Calculated properties

Ta2NbO8 (C2/m) by r2SCAN meta-GGA => formation enthalpy -2.84 eV per atom
Li2Si2O5·10H2O (#5) by r2SCAN+rVV10 => shear elastic modulus 22 GPa, modulus of elasticity in tension 54 GPa
K2CrSe3 (#15) by r2SCAN+rVV10 => calculated density 3.60 g/cc, energy relative to the most stable decomposition products 88 meV/atom, energy of cohesion 3.32 eV per atom
CrN(11-22) (#187) by r2SCAN meta-GGA => E_vac − E_F 3.73 eV
SrAg3GaSe4 (P1) by r2SCAN meta-GGA => formation enthalpy -0.75 eV per atom
MnFeIn2O6 (#73) by r2SCAN+U => calculated density 6.10 g/cc, energy relative to the most stable decomposition products 52 meV/atom
Pd9Te (Cmmm), u: 9.0, double counting: fixed, bands: pbesol, kelvin: 600 by PBEsol+DMFT at 600 K with U = 9 eV and a fixed double counting, paramagnetic => DMFT gap in the paramagnetic phase 0.0 eV, DMFT mass renormalization 1.38, Sommerfeld coefficient γ per formula unit from DMFT 33.4 mJ/(mol K²), largest long-lived local moment along one axis in paramagnetic DMFT 0.15 Bohr magnetons, maximum DMFT instantaneous local moment √⟨m_z²⟩ 0.72 Bohr magnetons
CaBi2ZrS6 (#166) by r2SCAN meta-GGA => formation enthalpy -1.11 eV per atom
LiScO2 (#141) by r2SCAN meta-GGA => formation enthalpy -3.26 eV per atom
Ta2RhZn (#166), spin polarisation off by r2SCAN meta-GGA => formation enthalpy -0.15 eV per atom
YNi4PSe4 (#143) by r2SCAN+rVV10 (remark: the magnetic order is undecided) => maximum atomic magnetic moment μ_max 0.49 Bohr magnetons, volume magnetization μ_0M 0.07 T, modulus of the electron spin polarization P(E_F) 1 %, min(E_non-FM) − E_FM 0.0 meV per magnetic atom
Y2In3N5 (#194) by r2SCAN meta-GGA => calculated density 7.28 g/cc, energy relative to the most stable decomposition products 145 meV/atom, energy of cohesion 4.64 eV per atom
SrTiInSi2 (Cmc21) by r2SCAN meta-GGA => formation enthalpy -0.36 eV per atom
BaCu3O4 (#123) by r2SCAN+U => calculated minimum direct band gap 1.25 eV
Co3In (Pm-3m) by r2SCAN meta-GGA => cell volume per atom 13.4 Å³ per atom
TiMn2 (#139) by r2SCAN meta-GGA => cell volume per atom 14.6 Å³ per atom [experiment: TiMn2 (P63/mmc): volume 13.27 Å³/atom (diffraction)]